DFT results

1. ClI₂In₃ (space group #63): r2SCAN+rVV10 volume per atom 33.3 Å^3/atom
2. AcAsTe (space group #11): r2SCAN+D4 volume per atom 31.8 Å^3/atom
3. Cs₄F₄HgTe (space group #156): r2SCAN volume per atom 29.4 Å^3/atom
4. Li2MoO3S (space group Pmn21): r2SCAN+rVV10 volume per atom 16.1 Å^3/atom
5. TiVC2 (space group R-3m): r2SCAN volume per atom 9.5 Å^3/atom
6. O₂Ti (space group #227): r2SCAN volume per atom 24.2 Å^3/atom [lab value: O2Ti (P42/mnm): volume 10.38 Å³/atom (diffraction)]
7. PbSbTe (space group #129), no spin: r2SCAN+rVV10 volume per atom 32.0 Å^3/atom
8. HInZr (space group #187): r2SCAN volume per atom 16.4 Å^3/atom
9. AlInTe₃ (space group #9): r2SCAN volume per atom 35.3 Å^3/atom
10. BRbSe₂ (space group #15): r2SCAN+rVV10 volume per atom 26.3 Å^3/atom
11. LiO₂RbSn (space group #12): optB86b-vdW volume per atom 18.7 Å^3/atom
12. La₃Lu (space group #221): r2SCAN+rVV10 volume per atom 34.2 Å^3/atom
13. H₃INNa (space group #9): rev-vdW-DF2 volume per atom 20.4 Å^3/atom
14. AlNbW₂ (space group #131): PBEsol volume per atom 15.7 Å^3/atom
15. CrF₆Mg (space group #148): r2SCAN+U volume per atom 12.0 Å^3/atom [lab value: volume 12.29 Å³/atom (diffraction)]
16. Au₃Bi₂Rb₃ (space group #166): r2SCAN volume per atom 34.5 Å^3/atom
17. GeF2 (space group P212121): rev-vdW-DF2 volume per atom 16.2 Å^3/atom [lab value: volume 16.73 Å³/atom (diffraction)]
18. AcIn₅Rh (space group #123): r2SCAN volume per atom 25.4 Å^3/atom
19. AgCdF3 (space group R3c): r2SCAN volume per atom 15.0 Å^3/atom
20. TiNF (space group P4/nmm): r2SCAN+rVV10 volume per atom 11.4 Å^3/atom
21. Ga₂Te₅ (space group #87): r2SCAN+rVV10 volume per atom 31.4 Å^3/atom
22. InSe (space group #12): r2SCAN+rVV10 volume per atom 29.2 Å^3/atom
23. BrF₃Ge (space group #107): rev-vdW-DF2 volume per atom 18.5 Å^3/atom
24. Cs₂GePt (space group #63): r2SCAN+rVV10 volume per atom 48.9 Å^3/atom